Calculated properties

Calculations on CuIn3 in #194 with optB88-vdW yield a calculated band gap Eg of 0.00 eV. With GW (G₀W₀@PBE), we obtain for C3Si in #115 a calculated Eg (direct) of 2.731 eV. Calculations on DyScTe2 in #166 with PBEsol yield a cell parameter a of 4.202 Å, a cell length c of 20.93 Å, a volumetric mass density of 7.202 g/cc and a mean NN distance of 2.956 Å. With PBE, we obtain for a sheet of GaP an electron affinity (EA) of 4.11 eV. With PBEsol, we obtain for CaCo2As2 in #139 a density of states N(E) averaged over approximately EF ± 0.2 eV of 0.579 states/eV per atom, a spin polarisation near the Fermi level of 23.31 % and a maximum atom-resolved spin moment of 0.625 Bohr magnetons. When it is measured, the ordered moment is 0.37 μB (for Co, 10 K, saturation magnetisation). Calculations on rock-salt SiC with AM05 (remark: doubtful: it includes the strain energy of another functional's geometry) yield a formation energy of 0.37 eV atom⁻¹. Experimentally, SiC (cubic, beta, F-43m) has a formation enthalpy of -65.3 kJ/mol, or -0.338 eV/atom (298.15 K). With PBE, we obtain for an atomically thin sheet of SnPt2Se6 a valence band maximum below the vacuum level of 5.42 eV. With r²SCANh, we obtain for Sr2ScNbO6 in I4/m (+1.5% uniaxial strain along [100]) a calculated Eg (direct) of 4.302 eV. Calculations on tetragonal BaTiO3 in #99 with HSE06 yield a calculated Eg (direct) of 3.577 eV. In the lab, it shows a smallest direct gap of 3.05 eV (298 K, optical absorption). Calculations on Ba2InNbO6 in #123 ((001) biaxial strain, ε = -0.5%) with PBE yield a volume per atom of 14.7 Å^3/atom. Calculations on Mg2CdZnO4 in #123 with r²SCAN+rVV10 (remark: doubtful) yield a hole effective mass (harmonic mean over directions) of 0.650 mₑ. With LDA, we obtain for MnS in #225 (under 2 GPa pressure) a density of states N(E) averaged over approximately EF ± 0.2 eV of 0.720 states/eV per atom, a ⟨vF⟩ of 5.499 10⁵ m/s, a spin polarisation near the Fermi level of -28.25 % and a maximum atom-resolved spin moment of 3.717 Bohr magnetons. As measured, MnS (α, Fm-3m) at ambient pressure has an ordered moment of 5 μB (for Mn, 4.2 K).